Within DFT-HSE06, MgGa2Se4 in I-4 is found to have a calculated bandgap of 2.97 eV. Experiment gives MgGa2Se4 (I-4) a band gap of 2.96 eV (defect chalcopyrite-like, tetragonal, powder, 300 K, UV-Vis-NIR diffuse reflectance).

Within DFT-PBEsol, intermetallic ZrNbCo₂Sn₂ in P4̄m2 is found to have a calculated bandgap of 0.00 eV.